Computed values

## delafossite CuAlO2 (R-3m)
PBEsol results
cell volume per atom: 10 Å³/atom
experiment: volume = 10.04 Å³/atom (diffraction)

## PSiW2 (P4mm)
PET-OMAD-S (machine-learned potential) results
remark: without LO-TO splitting
maximum zone-center phonon frequency (no LO-TO splitting): 376 cm-1

## AgK2Sb (Cmcm), under uniaxial strain of -2.25% in the [100] direction
PET-OMat-S+D3(BJ) (machine-learned potential) results
cell volume per atom: 32 Å³/atom
experiment: unstrained AgK2Sb (C2221): volume = 33.97 Å³/atom (diffraction)

## CuTa5 (C2/m)
PBEsol results
density of states within about 0.2 eV of the Fermi energy: 0.808 states/eV per atom
Voigt–Reuss–Hill shear modulus: 64.52 GPa
E_VRH: 175.0 GPa
Voigt-Reuss-Hill Poisson ratio ν_VRH: 0.356
v_L (polycrystal): 4.250 km/s
polycrystalline transverse sound velocity: 2.010 km/s

## Au6Hg2Pt3Zn (Cmm2), (100) plane strained biaxially by -1%
r²SCAN+SOC results
density of states within about 0.4 eV of the Fermi energy: 0.312 states/eV per atom

## InAlAsSb (Pmm2), -3.6% biaxial strain in the (100) plane, other dimensions held
GW (G0W0@HSE06) results
theoretical E_gap: 1.4 eV

## Ti2PtPdSi2 (Pmn21)
MACE-MPA-0 (machine-learned potential) results
lowest Γ-point phonon frequency excluding acoustic modes (imaginary reported as negative): 84.50 cm-1

## NbRb3Se4 (I-43m)
TPSSh results
theoretical E_gap: 2.6 eV

## Mg3ZnSe4 (P4/mmm)
r2SCAN results
ρ: 4.711 g/cm^3
mean nearest-neighbour distance: 2.688 angstrom
lattice parameter a: 3.839 angstrom
lattice parameter c: 10.86 angstrom
average Se-site bond length (6 nearest neighbors): 2.715 angstrom

## Au3Ga2B (Pmm2)
PBEsol results
bulk modulus B: 113 GPa

## Cl6Cu3KRb2 (C2/m)
r2SCAN results
maximum zone-centre vibrational frequency of the computational cell: 413.9 cm-1
mixing enthalpy with respect to R-3m KCuCl2 and R-3m RbCuCl2: 0.433 meV/atom

## Ag2As2LaSr (P-3m1)
PBEsol results
lowest Γ-point phonon frequency excluding acoustic modes (imaginary reported as negative): 75.49 cm-1
phonon-limited basal-plane resistivity at 300 K: 46.48 micro-ohm cm
ρ_ph(300 K) along c: 167.2 micro-ohm cm
λ_ep: 0.343
electron MFP at 300 K: 5.081 nm

## Al2Ga5P3Sb4 (R3m), (0001) in-plane biaxial strain of +3%, no out-of-plane cell relaxation
HSE12s+SOC results
theoretical E_gap: 0.0 eV

## rock-salt CaO (Fm-3m), under uniaxial strain of -1.6% in the [110] direction
r²SCAN+D3(BJ) results
remark: without LO-TO splitting
maximum zone-center phonon frequency (no LO-TO splitting): 309 cm-1
experiment: unstrained CaO (Fm-3m): highest zone-centre phonon = 295 cm⁻¹ (infrared dielectric response)

## CsHSe3 (P21)
PBEsol results
remark: without LO-TO splitting
maximum zone-center phonon frequency (no LO-TO splitting): 1162 cm-1

## Ga2SeTe (P-6m2), +2.4% [11-20] uniaxial strain, lateral dimensions fixed
vdW-DF2 results
lowest Γ-point phonon frequency excluding acoustic modes (imaginary reported as negative): 14.87 cm-1

## AgCuIn2S4 (I-4)
r²SCAN+D4 results
formation energy from the elements: -0.7 eV/atom

## Na2SSb2SeTe2 (P1)
PBEsol results
remark: doubtful: the gap is so narrow that the bands may be inverted
directional harmonic mean hole mass ⟨1/m_h*⟩⁻¹: 0.119 m_e

## BaCa2Si6 (R-3)
LAK results
remark: doubtful: it includes the strain energy of another functional's geometry
mixing enthalpy with respect to P-3m1 BaSi2 and P-3m1 CaSi2: 19.77 meV/atom

## Au3Se4V (P-43m), (110) in-plane biaxial strain of +1.5%, no out-of-plane cell relaxation
HSE06 results
theoretical E_gap: 1.2 eV

## Be2CdS2Se (Imm2), under uniaxial strain of -1.6% in the [100] direction
PBEsol results
theoretical minimum vertical band gap: 1.460 eV

## GaNbO4 (Pnc2)
PBEsol results
cell volume per atom: 11 Å³/atom
experiment: GaNbO4 (C2): volume = 12.59 Å³/atom (diffraction)

## CuKMgS2 (P2/c), sheared by +3% between the [001] and [010] axes
SevenNet-0 (machine-learned potential) results
E(ε) − E(0): 0.452 meV/atom
τ_shear: 0.188 GPa

## BrCaClH4O2 (Cm)
AM05 results
cell volume per atom: 18 Å³/atom

## S2SeSn2Te (Pm)
rVV10 results
density of states within about 0.4 eV of the Fermi energy: 0.272 states/eV per atom
maximum zone-centre vibrational frequency of the computational cell: 267.2 cm-1

## BaCaSr4 (P4/mmm)
PBEsol+SOC results
density of states within about 0.2 eV of the Fermi energy: 1.214 states/eV per atom

## AgAs2Se2Tl3 (P-4m2)
PBEsol results
formation energy from the elements: 0.0 eV/atom

## Al2Bi3Ga2P (Amm2)
optB86b-vdW results
remark: doubtful: it includes the strain energy of another functional's geometry
formation energy from the elements: 0.0 eV/atom

## wurtzite GaN (P63mc), -1.2% uniaxial strain along [1-100]
PBEsol results
lowest Γ-point phonon frequency excluding acoustic modes (imaginary reported as negative): 135.7 cm-1
mean κ_lat (T = 300 K): 226.4 W/(m K)
300 K lattice thermal conductivity (LTC) transverse to the c axis: 228.0 W/(m K)
c-axis component of the lattice thermal conductivity tensor at 300 K: 223.3 W/(m K)
isotropic average of the lattice thermal conductivity tensor at 300 K in the absence of isotopic disorder: 306.5 W/(m K)
experiment: GaN (P63mc): thermal conductivity = 2.2 W/(cm K) (n-type), thermal conductivity = 2 W/(cm K) (single crystal, 1e+18 carriers per cm³, in the basal plane, 298 K, n-type, laser flash), thermal conductivity = 2 W/(cm K) (single crystal, 1e+18 carriers per cm³, along c, 298 K, n-type, laser flash)

## Ag2AuCu3In3Y3 (Imm2)
PBEsol results
bulk modulus B: 95 GPa

## TlCdRhCl6 (P312), +1% biaxial strain in the (10-10) plane, other dimensions held
r2SCAN results
theoretical minimum vertical band gap: 2.109 eV

## N2ScZr (P4/mmm)
optB88-vdW results
density of states within about 0.2 eV of the Fermi energy: 0.230 states/eV per atom
average band velocity magnitude at E_F: 8.468 10⁵ m/s